First-principles data

| formula | symmetry | theory | remark | ΔE$_f$ [eV per atom] | experiment |
|---|---|---|---|---|---|
| HfSiO$_4$ | R$\bar{3}$m | SevenNet-l3i5 (machine-learned potential) | - | -3.06 | HfSiO4 (I41/amd): formation enthalpy = -2050 kJ/mol (powder, 298 K, drop solution calorimetry) |
| BiNbO$_4$ | Pnna | optB88-vdW | doubtful: it includes the strain energy of another functional's geometry | -2.41 | - |
| CrB | Pnma | MS2 | doubtful: it includes the strain energy of another functional's geometry | -0.33 | CrB (Cmcm): formation enthalpy = -75.3 kJ/mol, or -0.39 eV/atom (298.15 K) |
| Ge$_2$C$_3$ | R3m | PET-MAD-S 1.6 (machine-learned potential) | - | 0.85 | - |
| YAlO$_3$ | R$\bar{3}$c | SevenNet-0 (machine-learned potential) | - | -3.32 | YAlO3 (perovskite, Pnma): formation enthalpy = -1813.4 kJ/mol (298 K) |
| CdS | P6$_3$mc | DFT (PBE) | - | -0.63 | CdS (hexagonal, P63mc): formation enthalpy = -161.9 kJ/mol |
| Ni$_2$Mn$_2$O$_7$ | Fd$\bar{3}$m | PBE+U | - | -1.24 | - |
| Ti$_3$Nb$_3$Al$_2$C$_4$ | P3m1 | DFT (PBE) | - | -0.74 | - |
| cubic perovskite PbSnO3 | Pm-3m | DFT (PBE) | - | -1.33 | - |
| Al$_3$P$_2$As | P3m1 | DFT (PBEsol) | - | -0.53 | - |
| Ru4Rh2CoNiAl8 | Cmmm | vdW-DF-C09 | - | -0.74 | - |
| HgCd$_5$Te$_6$ | Cm | WC | doubtful: it includes the strain energy of another functional's geometry | -0.33 | - |
| La$_3$Co$_5$HfO$_{14}$ | P1 | PBE+U | - | -2.49 | - |
| RuO$_2$ | I4$_1$/amd | LAK | doubtful: it includes the strain energy of another functional's geometry | -1.14 | RuO2 (P42/mnm): formation enthalpy = -305.1 kJ/mol (298 K, Kubaschewski thermochemical tables) |
| ordered NaBr$_{0.75}$Cl$_{0.25}$ | Pm$\bar{3}$m | r2SCAN meta-GGA | - | -1.95 | - |
| Ca$_2$Nb$_3$Co$_8$Ni$_6$ | R$\bar{3}$m | DFT (PBE) | - | 0.03 | - |
| WMoSi4 | Cmme | PET-OMAD-S (machine-learned potential) | - | -0.52 | - |
| TaVAsP | Imm2 | vdW-DF-cx | doubtful: it includes the strain energy of another functional's geometry | -0.65 | - |
| K$_2$CuPCl$_6$ | Fm$\bar{3}$m | DFT (PBEsol) | - | -1.15 | - |
| ordered Hf$_{0.5}$Zr$_{0.5}$O$_2$ | I4$_1$/a | DFT (PBE) | doubtful: it includes the strain energy of another functional's geometry | -3.46 | - |
| Mg2SSe | R-3m | DFT (PBEsol) | doubtful: it includes the strain energy of another functional's geometry | -1.42 | - |
| Pb$_2$FeI$_6$ | Fm$\bar{3}$m | DFT (PBE) | doubtful: it includes the strain energy of another functional's geometry | -0.26 | - |
| Sr$_2$HfZrO$_6$ | Pmm2 | DFT (PBEsol) | - | -3.39 | - |
| TiW$_2$NbO$_8$ | Pmmm | SCAN | doubtful: it includes the strain energy of another functional's geometry | -2.50 | - |